DFT results

AM05 predicts that NiRuF6 (P312) (-2% uniaxial strain along [1-100]) has a density of states within about 0.2 eV of the Fermi level of 0.590 states/eV per atom, a spin polarisation near the Fermi level of -99.48 % and a largest spin moment on one atom of 1.640 μB.

r2SCANh gives elemental nitrogen (N) (Immm) (at 3 GPa) a calculated band gap of 8.24 eV. Experimentally, N2 (Pa-3) has an optical gap of 8.5 eV (film, 6 K, VUV absorption).